Calculated properties

When Sn$_3$GeO$_4$ (No. 146) is calculated with HSE06, the volume is 17.3 Å³/atom.
When Be$_2$Zn$_3$CdSe$_2$Te$_4$ (No. 5) (+2% [100] uniaxial strain) is calculated with HSE06, the volume is 25.8 Å³/atom.
When PbZn$_3$S$_2$Se$_2$ (No. 35) is calculated with OFR2, the volume is 23.2 Å³/atom.
When LiBaSrCuO4 (Pmmm) is calculated with PBEsol, the volume is 13.9 Å³/atom.
When CsYHgBr6 (P312) is calculated with LDA (remark: doubtful: it relaxed to a cell whose proportions differ from the given one's by over 8%), the volume is 36.1 Å³/atom.
We ran r²SCAN on RuW$_2$C$_2$N (No. 38) and found that its volume is 10.2 Å³/atom.
We ran r²SCAN on Ag$_3$ScCl$_6$ (No. 148) and found that its volume is 23.6 Å³/atom.
When wurtzite CdO (+1% [1-100] uniaxial strain) is calculated with MACE-MPA-0 (machine-learned potential), the volume is 17.1 Å³/atom. Experimentally, unstrained CdO (Fm-3m) has a volume of 12.95 Å³/atom (diffraction).